{"formula": "Cu2As2O7", "sg": "C2/m", "case": "+1.6% uniaxial strain along [001]", "xc": "PBEsol", "magnetic moment [μB per atom]": 0.16}
{"formula": "Ag2CuSn2", "sg": "I4/mmm", "xc": "HSE06", "remark": "without LO-TO splitting", "highest-frequency Γ mode without LO–TO splitting [cm-1]": 162}
{"formula": "rhombohedral NaCsO8BrCl", "sg": "R3m", "xc": "GW (G₀W₀@PBEsol)", "calculated Eg [eV]": 7.51}
{"formula": "triclinic C7H6IN3O4S2", "sg": "P1", "xc": "rVV10", "ΔHf [eV/atom]": -0.32}
{"formula": "orthorhombic ordered Cd0.75Hg0.25S", "sg": "Amm2", "case": "(010) in-plane biaxial strain of +1.5%", "xc": "mBJ", "median energy of optical transitions [eV]": 6.776}
{"formula": "orthorhombic NiFeRh4Zr2", "sg": "Cmmm", "xc": "r²SCAN", "mean atomic volume [Å³/atom]": 14.9}
{"formula": "tetragonal InAg4Ba2Si3", "sg": "P-4m2", "xc": "r²SCAN", "D(E) averaged from about 0.2 eV below to about 0.2 eV above EF [states/eV per atom]": 0.462, "arithmetic mean of the Voigt and Reuss shear moduli [GPa]": 31.17, "Young's modulus E in the Hill approximation [GPa]": 80.50, "C11 [GPa]": 108.7, "C12 [GPa]": 29.59, "C13 [GPa]": 51.31}
{"formula": "rhombohedral Fe3C", "sg": "R-3c", "case": "120° magnetic order", "xc": "PBEsol", "magnetic moment [μB per atom]": 0.00, "experimental value": "Fe3C (cementite, Pnma): saturation moment per atom 1.2 μB (291 K, average per Fe atom at 18 C)"}
{"formula": "Hg4SSe2Te", "sg": "R3m", "xc": "Stillinger-Weber (force field)", "C44 [GPa]": 16.49, "νH": 0.348, "longitudinal sound velocity vl (polycrystalline) [km/s]": 3.013, "vt (polycrystal) [km/s]": 1.454, "ΘD (elastic) [K]": 159.2}
{"formula": "rhombohedral SnCd4Se2Te3", "sg": "R-3m", "xc": "PET-OMat-S (machine-learned potential)", "mean atomic volume [Å³/atom]": 27.6}
{"formula": "cubic ZnCa3O", "sg": "Pm-3m", "xc": "HSE06", "mean atomic volume [Å³/atom]": 22.7}
{"formula": "tetragonal Sc2GeTe", "sg": "I-42d", "xc": "r²SCAN", "ΔHf [eV/atom]": -0.69}
{"formula": "trigonal Ca2CN2H2", "sg": "P-3m1", "xc": "rev-vdW-DF2", "remark": "without LO-TO splitting", "highest-frequency Γ mode without LO–TO splitting [cm-1]": 2106}
{"formula": "Sb8Se9", "sg": "R-3m", "xc": "r2SCAN+D3(BJ)", "unit-cell edge length a [Å]": 4.058, "lattice parameter c [Å]": 98.64, "ρ_calc [g/cm³]": 5.967, "mean nearest-neighbour distance [Å]": 2.836, "shortest Se–neighbor distance in the first coordination shell [Å]": 2.792, "longest Se bond length in the first coordination shell [Å]": 2.995}
{"formula": "tetragonal ordered Zr0.5Ti0.5Co", "sg": "P4/mmm", "case": "ordered, space group P4/mmm, 67% unlike pairs", "xc": "PET-OMat-S (machine-learned potential)", "ΔHf [eV/atom]": -0.32}
{"formula": "monoclinic Ir3Ag2Co2", "sg": "Cm", "case": "(001) in-plane biaxial strain of -1.6%", "xc": "HSE06", "remark": "doubtful: the cell isn't fully relaxed", "magnetic moment [μB per atom]": 0.83}
{"formula": "orthorhombic AlMn", "sg": "Imma", "case": "ISPIN = 1", "xc": "r²SCAN", "mean atomic volume [Å³/atom]": 12.1}
{"formula": "monoclinic GaAlAg4B2S8", "sg": "C2", "xc": "SCAN+rVV10", "average electron effective mass [m_0]": 0.23}
{"formula": "Ru2PtAl4", "sg": "R-3m", "xc": "LAK", "ΔHf [eV/atom]": -0.68}
{"formula": "tetragonal Pd5MnSi", "sg": "P4/mmm", "xc": "MS1", "remark": "doubtful: it includes the strain energy of another functional's geometry", "ΔHf [eV/atom]": -0.54}
{"formula": "tetragonal ZnAu5Sr", "sg": "I-4m2", "case": "pressurized to 2.5 GPa", "xc": "r²SCAN", "remark": "doubtful", "D(E) averaged from about 0.2 eV below to about 0.2 eV above EF [states/eV per atom]": 0.357}
{"formula": "monoclinic ordered Hf2.5Ti1.5W3", "sg": "Pm", "xc": "r²SCAN", "D(E) averaged from about 0.4 eV below to about 0.4 eV above EF [states/eV per atom]": 1.157}
{"formula": "monoclinic NiPS3", "sg": "C2/m", "xc": "r2SCAN+rVV10", "magnetic moment [μB per atom]": 0.00}
{"formula": "triclinic C5H9NO3S", "sg": "P1", "case": "pressurized to 3 GPa", "xc": "DD-r2SCANH", "calculated Eg [eV]": 7.20}
{"formula": "monoclinic HgCu2GeSe2Te2", "sg": "C2", "xc": "r²SCAN", "ΔHf [eV/atom]": -0.21}
{"formula": "cubic SnNb3", "xc": "HSE06", "ΔHf [eV/atom]": -0.26, "experimental value": "NbSn0.3333 (alloy, Pm-3n): formation enthalpy -21.59 kJ/mol (298 K, Knudsen effusion mass spectrometry at high temperature)"}
{"formula": "Ni5Sn", "sg": "Cmmm", "case": "+2% biaxial strain in the (001) plane", "xc": "PBEsol", "mean atomic volume [Å³/atom]": 11.9}
{"formula": "tetragonal FeRhSr2Si2", "sg": "P-4m2", "xc": "SevenNet-l3i5 (machine-learned potential)", "mean atomic volume [Å³/atom]": 26.2}
{"formula": "monoclinic C8H7NO2", "sg": "P2_1", "case": "pressurized to 1 GPa", "xc": "HSE06+D3(BJ)", "calculated Eg [eV]": 3.53}
{"formula": "cubic PdFe4Hf", "sg": "F-43m", "xc": "optB88-vdW", "magnetic moment [μB per atom]": 1.41}
{"formula": "kesterite-type ZnCu2SiS4", "xc": "WC", "mean atomic volume [Å³/atom]": 17.7, "experimental value": "ZnCu2SiS4 (Pmn21): volume 18.26 Å³/atom (296 K, diffraction)"}
{"formula": "C8H8N2O2", "sg": "C2/c", "case": "at 3 GPa", "xc": "HSE06+D3(BJ)", "mean atomic volume [Å³/atom]": 7.9, "experimental value": "C8H8N2O2 (C2/c) at ambient pressure: volume 9.64 Å³/atom (173 K, diffraction)"}